DFT results

| formula | symmetry | case | functional | remark | volume [Å³ per atom] | observed |
|---|---|---|---|---|---|---|
| delta-GaSe | - | - | PBE+D3 | - | 25.2 | volume = 24.41 Å³/atom (diffraction) |
| Mg₃MnTe₄ | P4̄m2, No. 115 | (001) biaxial strain, ε = +0.75% | MACE-MPA-0 (machine-learned potential) | - | 34.3 | - |
| In₅AlSb₆ | P4̄m2, No. 115 | pressure: 6 GPa | PET-MAD-S 1.6 (machine-learned potential) | - | 30.5 | - |
| 27R-SiC | - | uniaxial [0001] strain of +1.5% | MEAM (force field) | - | 10.5 | unstrained SiC (27-layer polytype, R3m): volume = 10.34 Å³/atom (diffraction) |
| HfNbTi₂O₈ | Cm, No. 8 | (100) biaxial strain, ε = +0.8% | SevenNet-l3i5 (machine-learned potential) | - | 13.5 | - |
| PtNi₃Al₄ | R3, No. 146 | - | PET-OMat-S (machine-learned potential) | - | 13.0 | - |
| CSi₅ | P3m1, No. 156 | - | MACE-MPA-0 (machine-learned potential) | - | 17.0 | - |
| HgZnTe2 | R3m | - | PBEsol | - | 31.1 | - |
| Ga₂PAs | F4̄3m, No. 216 | - | PET-OMAD-S (machine-learned potential) | - | 21.4 | - |
| Ta₂O₅ | Pmm2, No. 25 | (001) biaxial strain, ε = -1% | r2SCAN | - | 12.3 | unstrained Ta2O5 (Pmmm): volume = 12.73 Å³/atom (diffraction) |
| Co₄SnP | P6̄m2, No. 187 | pressure: 16 GPa | MACE-MPA-0 (machine-learned potential) | - | 11.4 | - |
| zinc-blende InSb | F-43m | - | PBEsol | - | 34.3 | volume = 34.12 Å³/atom (diffraction) |
| cubic GaAs | - | - | PET-OMat-S (machine-learned potential) | - | 23.8 | volume = 22.59 Å³/atom (diffraction) |
| Sn₂GeSi | P3m1, No. 156 | (0001) biaxial strain, ε = -0.75% | LAK | - | 29.1 | - |
| CoNiCu | Imm2, No. 44 | (100) biaxial strain, ε = -1.5% | SevenNet-l3i5 (machine-learned potential) | - | 10.7 | - |
| Li₂CoTiO₄ | P1, No. 1 | P1-ordered | MACE-MPA-0 (machine-learned potential) | not the ground state | 9.3 | - |